Task: estimate the BEEF-vdW result for α-B6O.
Answer: elastic stiffness constant C33 463 GPa, elastic stiffness constant C44 179 GPa and elastic stiffness constant C66 233 GPa

Q: What does PBE+D3 give for scheelite-type CaMoO4 [I41/a]?
A: The orientation-averaged shear modulus G is 37.7 GPa, the tensile modulus (isotropic) is 97.6 GPa, the isotropic Poisson's ratio is 0.294, the elastic stiffness constant C11 is 141 GPa, the elastic stiffness constant C12 is 59.7 GPa and the elastic stiffness constant C13 is 48.1 GPa.
Experiment gives it a shear modulus of 40 GPa (tetragonal, single crystal, 298 K, Hill average of single-crystal constants, adiabatic, ultrasonic pulse), a Young's modulus of 103 GPa, a Poisson's ratio of 0.29, a C11 of 144 GPa (single crystal, 293 K), a C12 of 66.4 GPa (tetragonal, single crystal, 298 K) and a C13 of 44.6 GPa (single crystal).

Task: estimate the PBE0 result for monoclinic BaN6 [P21/m, #11].
Answer: high-frequency relative permittivity 2.83

Q: What does PBEsol give for BeAl2O4 [Pnma]?
A: The calculated band gap Eg is 6.27 eV.
When it is measured, the band gap is 9.0 eV (chrysoberyl, single crystal).

Q: What does revPBE give for monazite EuPO4?
A: The B0 is 78 GPa.
Experimentally, it has a bulk modulus of 127 GPa (polycrystal).

Task: estimate the r2SCAN+D3 result for tetragonal Be12Ti.
Answer: lattice parameter a 7.257 Å and lattice parameter c 4.114 Å
In experiments on it, a = 7.35, c = 4.19 Å (powder diffraction).

Q: What does PBE+D3 give for B2 PtSc [Pm-3m, #221]?
A: The mean atomic volume is 17.3 Å3/atom.
In experiments on PtSc (Pm-3m), the volume is 17.45 Å³/atom (diffraction).

Task: estimate the MS2 result for α-As2Te3 [C2/m, #12].
Answer: orientation-averaged shear modulus G 19.4 GPa, tensile modulus (isotropic) 45.5 GPa, isotropic Poisson's ratio 0.173, elastic stiffness constant C11 30.5 GPa, elastic stiffness constant C12 7.4 GPa and elastic stiffness constant C13 5.4 GPa